DFT results

* cubic Bi1 Hf2 K1 O6 in Fm-3m: GGA-PBE average volume per atom 14 Å3/atom
* orthorhombic PtSi in Pnma: PET-MAD-S 1.6 (machine-learned potential) average volume per atom 15 Å3/atom; vs experiment: volume 14.79 Å³/atom (diffraction)
* ReCoP in Pnma: GGA-PBE average volume per atom 12 Å3/atom
* tetragonal Ga1 N6 Sc5 in P4/mmm, +1% biaxial strain in the (001) plane: MACE-MPA-0+D3(BJ) (machine-learned potential) average volume per atom 11 Å3/atom
* GeSiO4 in Cmmm: GGA-PBEsol average volume per atom 9 Å3/atom
* tetragonal ordered Sc0.5Al0.5N in P4/mmm: GGA-PBE average volume per atom 10 Å3/atom
* Pb2GeSi in C2/m: GGA-PBE average volume per atom 32 Å3/atom
* monoclinic Ga3 N1 P2 in Cc, -0.8% uniaxial strain along [010]: SevenNet-l3i5 (machine-learned potential) average volume per atom 17 Å3/atom
* monoclinic Cr2 Cs2 O7 Sb2 in C2/m: PBE+U average volume per atom 22 Å3/atom
* trigonal Bi2 Sb1 Te3 in P3m1: PBE+D3(BJ) average volume per atom 33 Å3/atom
* rhombohedral Fe1 Mg1 O3 in R-3: GGA-PBEsol average volume per atom 9 Å3/atom
* orthorhombic Co1 Ge1 Pt1 Si1 in Pmc2_1, -4.5% uniaxial strain along [100]: SevenNet-l3i5 (machine-learned potential) average volume per atom 14 Å3/atom
* Sr2Pd2In in C2/c, +3% biaxial strain in the (100) plane: SevenNet-0 (machine-learned potential) average volume per atom 27 Å3/atom; vs experiment: unstrained Sr2Pd2In (C2/c): volume 25.54 Å³/atom (diffraction)
* hexagonal Hf1 N1 in P6_3/mmc: r²SCAN average volume per atom 12 Å3/atom; vs experiment: Hf1 N1 (Fm-3m): volume 11.53 Å³/atom (diffraction)
* tetragonal Ti2 W1 in I4/mmm, -0.75% biaxial strain in the (001) plane: PET-OMAD-S (machine-learned potential) average volume per atom 16 Å3/atom
* trigonal Ge6 Si5 Sn1 in P3m1, +3% biaxial strain in the (0001) plane: GFN1-xTB (tight binding) average volume per atom 25 Å3/atom
* tetragonal ordered Hf0.5Zr0.5C in P4/mmm: GGA-PBEsol average volume per atom 12 Å3/atom
* hexagonal ordered Pd2Ge0.5Si0.5 in P-6m2: GGA-PBE average volume per atom 15 Å3/atom
* HfWV2O8 in P2: PET-OMat-S (machine-learned potential) average volume per atom 13 Å3/atom
* hexagonal Au2 In1 in P6_3/mmc: optB86b-vdW average volume per atom 19 Å3/atom
* orthorhombic Bi1 Co1 Pb1 Pd1 in Amm2: GGA-PBE average volume per atom 21 Å3/atom
* BiSb5Te6 in P3m1: PBE+D3(BJ) average volume per atom 32 Å3/atom
* tetragonal Co2 Cu4 Pd1 Pt1 in P4mm, at 10 GPa: CHGNet 0.3.0 (machine-learned potential) average volume per atom 12 Å3/atom
* rhombohedral ordered Na0.5Li0.5Cl0.5Br0.5 in R3m, -1.5% uniaxial strain along [0001]: PET-MAD-S 1.6 (machine-learned potential) average volume per atom 21 Å3/atom